First-principles data

PET-MAD-S 1.6 (machine-learned potential) run on ordered Al0.5Ga0.5N in P3m1 finished: volume = 11 Å³ per atom
rev-vdW-DF2 run on NbSSe in P-3m1 (remark: doubtful) finished: density of states within about 0.4 eV of the Fermi level = 0.709 states/eV per atom
LDA run on sodium tetrathiostannate in P-421c finished: theoretical band gap = 1.9 eV [expt.: Na4SnS4 (tetragonal, second modification): band gap 3.25 eV]
HSE06@PBE run on zinc blende gallium(III) nitride(110) slab, slab thickness = 6.4 Å finished: theoretical band gap = 2.8 eV [expt.: bulk GaN (zincblende, F-43m): band gap 3.3 eV (extrapolated to 0 K)]
PW91 run on ordered Ge0.5Si0.5O2(110) slab in C2221, slab thickness = 5.1 Å finished: ionization potential = 8.5 eV
revTPSS run on wurtzite zinc sulphide(11-20) slab, slab thickness = 11.3 Å (remark: doubtful: it includes the strain energy of another functional's geometry) finished: surface energy = 0.4 J/m²
revTPSS run on ordered Si0.5Ge0.5(11-20) slab in P-3m1, film thickness: 11.9 Å, termination: H finished: electron affinity = 3.5 eV
PBEsol run on Al2Cu in Cmcm, neutral Cu vacancy, 36-atom cell finished: mean outward shift of the defect site's first shell of neighbours = -0.002 Å, largest shift of a host atom = 0.056 Å
PBE run on YTaO4 in P21, (100) surface, 5.1 Å film finished: theoretical smallest direct gap = 3.157 eV [expt.: bulk YTaO4 (C2/c): band gap 5.0 eV (transmittance)]
PBEsol run on zircon-type LuVO4 in I41/amd finished: density = 6.351 g/cm³, mean distance to the nearest neighbour = 1.794 Å, lattice constant a = 7.006 Å, lattice constant c = 6.176 Å, mean distance from V to its 4 nearest neighbours = 1.706 Å [expt.: density 6.266 g/cm³ (zircon-type, single crystal, 296 K, X-ray density, single-crystal X-ray diffraction), a = 7.025, c = 6.235 Å (powder)]
PBEsol+D3(BJ) run on bismuth selenochloride(010) slab in Pnma, slab thickness = 4.2 Å finished: electron affinity = 3.2 eV
PBE+D3(BJ) run on ordered W0.5Mo0.5S0.25Se1.75 in P3m1, W-site Bi (site 2 of 2), 1 out of 6 finished: substitution energy = 4.7 eV
PBE run on Al2GaB3P6 in Cm finished: Vickers hardness (empirical estimate) = 11.07 GPa, longitudinal speed of sound in a polycrystal = 8.270 km/s, transverse speed of sound in a polycrystal = 5.005 km/s, elastic Debye temperature = 651.4 K
PBE0@PBE run on ordered MgSi0.5Ge0.5O3 in Cm finished: theoretical band gap = 6.0 eV
PW91 run on PbSnSTe(11-20) slab in R3m, slab thickness = 6.6 Å finished: electron affinity = 4.1 eV
LDA run on calcite-type zinc carbonate, neutral Zn vacancy, 40-atom supercell, referenced to the pure elements (remark: doubtful: it includes the strain energy of another functional's geometry) finished: formation energy = 5.7 eV
PBEsol run on ordered Cd2Sn0.5Si0.5O4 in P2/m (remark: doubtful: the cell and its end members may not have kept one structure) finished: energy of mixing from Cd2SnO4 and Cd2SiO4 in the Pbam structure = 23.50 meV/atom
PBEsol run on IGZO(11-20) slab in R3m, slab thickness = 8.3 Å finished: mean distance to the nearest neighbour = 1.944 Å, distance between the film's outermost nuclei = 6.828 Å, shortest distance between two atoms = 1.851 Å
r2SCAN run on IrCo3 in P-6m2, neutral Co-on-Ir antisite defect, 36-atom cell, Co-rich growth conditions (remark: doubtful: it includes the strain energy of another functional's geometry) finished: formation energy = -0.3 eV
HSE06 run on ScAlN2 in P4/mmm finished: theoretical band gap = 1.9 eV
revPBE run on Cu2NCl in C2 finished: mean Fermi velocity = 2.231 10⁵ m/s
PET-OMat-S (machine-learned potential) run on hcp ruthenium metal, neutral H at an interstitial site, 36-atom supercell, referenced to the pure elements finished: formation energy = 0.2 eV
PBE run on TiAl2 in Cmmm, (100) surface, 7.8 Å film finished: work function = 3.9 eV
PW91 run on Pt2Al3 in P-3m1 finished: theoretical band gap = 0.0 eV
r2SCAN run on Sr3CaPd4In2 in P1 finished: density of states within about 0.4 eV of the Fermi level = 0.428 states/eV per atom, energy of mixing from Sr2Pd2In and Ca2Pd2In in the C2/c structure = 5.730 meV/atom
HSEsol run on TaNbO5 in Pmc21 finished: theoretical widest gap near the Fermi level = 4.080 eV, theoretical gap between filled and empty levels = 4.080 eV
rigid-ion Morse (force field) run on ordered Sn0.25Ge0.5Si0.25O2 in Pm (remark: doubtful: the cell and its end members may not have kept one structure) finished: energy of mixing from Ge3SiO8 and Sn3SiO8 in the P2/m structure = 22.98 meV/atom
r2SCAN run on Na2CdSi in F-43m finished: formation energy = 0.0 eV per atom
PBE run on lautite (CuAsS) in Pnma, (010) slab, slab thickness = 7.7 Å finished: density of states within about 0.2 eV of the Fermi level = 0.320 states/eV per atom
HSE06@PBE run on MgCd2O3(11-20) slab in P3m1, slab thickness = 6.9 Å finished: ionization potential = 6.9 eV
AM05 run on PtNiSi in I-4m2 finished: density of states within about 0.2 eV of the Fermi level = 0.516 states/eV per atom, mean Fermi velocity = 5.520 10⁵ m/s
LDA run on Ba2IrO4 in I4/mmm, neutral Ba interstitial, 35-atom cell (remark: doubtful) finished: density of states within about 0.4 eV of the Fermi level = 0.310 states/eV per atom